Simulation summary

formula	symmetry	measured	functional	cell volume per atom [A^3/atom]
GdHfN₂	R3̄m	-	r²SCAN	13.2
Ti₂Ta₃Ge₃	P6₃/mcm	-	r²SCAN	16.1
Ba₂YbCu₃O₇	Pmmm	-	r²SCAN	13.1
TbPtSi	Pnma	volume = 18.48 Å³/atom (diffraction)	r²SCAN	18.7
Ba₂Au₄InBi₃	P4̄m2	-	r2SCAN+rVV10	27.8
PtAu8	I4/mmm	-	r²SCAN	17.4
Cs₃NaZn₂Sn₂	Pm	-	r²SCAN	40.5
PuCl₂	P3̄m1	-	r2SCAN+rVV10	26.3
FrCuCm2S4	Cmcm	-	r2SCAN+rVV10	25.4
BaCu₂S₂	P3̄m1	BaCu2S2 (Pnma): volume = 19.67 Å³/atom (diffraction)	r²SCAN	20.1
BaCaAgZn	Amm2	-	r²SCAN	31.9
C₁₃H₁₄O₃S	P1̄	-	r2SCAN+rVV10	9.3
TlS₂Cl₄	P1	-	r2SCAN+rVV10	29.1
La₆P₅Se	C2/m	-	r2SCAN+rVV10	27.7
Sc₂I₂Br	C2/m	-	r2SCAN+rVV10	32.3
La₃Au₂	P4/mbm	-	r²SCAN	29.2